Calculated properties

crystal, symmetry, system, theory, volume per atom [Å3/atom], experiment
ZrAuZn₂, P4/mmm, -, LDA, 16, -
HfZr₂NbN₄, Pmm2, -, PET-OMat-S (machine-learned potential), 12, -
Mg₂Cd₂SSe₃, P3m1, -, r2SCAN, 27, -
L10 FePt, P4/mmm, at 12 GPa, HSE06, 13, FePt (P4/mmm) at ambient pressure: volume = 13.80 Å³/atom (diffraction)